First-principles data

Ti<sub>3</sub>Al<sub>5</sub> [Fmm2, No. 42]
functional: OFR2
V/N: 16.1 Å^3/atom

monoclinic As<sub>2</sub>Te<sub>3</sub>, -1.5% uniaxial strain parallel to [001]
functional: r²SCAN+D3(BJ)
V/N: 28.8 Å^3/atom
observed: unstrained As2Te3 (C2/m): volume = 28.25 Å³/atom (diffraction)

HfTaAsP [P6<sub>3</sub>mc, No. 186]
functional: DFT (r2SCAN)
V/N: 17.8 Å^3/atom

MgCu<sub>2</sub>In<sub>2</sub>S<sub>5</sub> [Cm, No. 8]
functional: hybrid DFT (HSE06)
V/N: 21.8 Å^3/atom

MnBeZn<sub>2</sub>O<sub>4</sub> [I-42m, No. 121], -2.4% uniaxial strain parallel to [110]
functional: PET-OMat-S (machine-learned potential)
V/N: 11.0 Å^3/atom

Zn<sub>2</sub>SnPbSb<sub>4</sub> [I-4, No. 82], at 1.5 GPa
functional: DFT (PBEsol)
V/N: 30.7 Å^3/atom

Nb<sub>5</sub>In [P4/mmm, No. 123], +3.6% isotropic strain within the (001) plane
functional: optB88-vdW
V/N: 19.4 Å^3/atom

Fr<sub>2</sub>CuBr<sub>5</sub> [P4/mmm, No. 123]
functional: DFT (r2SCAN)
V/N: 38.7 Å^3/atom

Rb2InBiI6 [R-3, No. 148]
functional: DFT (r2SCAN)
V/N: 48.6 Å^3/atom

YPt [Pm-3m, No. 221]
functional: MS-B86bl
V/N: 21.1 Å^3/atom

Al2TeSe4 [I4/m]
functional: DFT (r2SCAN)
V/N: 26.9 Å^3/atom

FeZnSn2O6 [R3]
functional: DFT (r2SCAN)
V/N: 11.5 Å^3/atom

MoIr [P4/mmm, No. 123]
functional: r²SCAN+rVV10
V/N: 14.7 Å^3/atom
observed: MoIr (Pmma): volume = 14.64 Å³/atom (diffraction)

Cd<sub>3</sub>In<sub>2</sub>GaSb<sub>3</sub>S<sub>3</sub> [Cm, No. 8]
functional: DFT (r2SCAN)
V/N: 29.3 Å^3/atom

wurtzite InN [P63mc], -1.6% uniaxial strain along [11-20]
functional: PET-MAD-S 1.6 (machine-learned potential)
V/N: 15.5 Å^3/atom
observed: unstrained InN (P63mc): volume = 15.39 Å³/atom (diffraction)

Li<sub>6</sub>SbO<sub>5</sub>I [F-43m, No. 216]
functional: DFT (LDA)
V/N: 12.4 Å^3/atom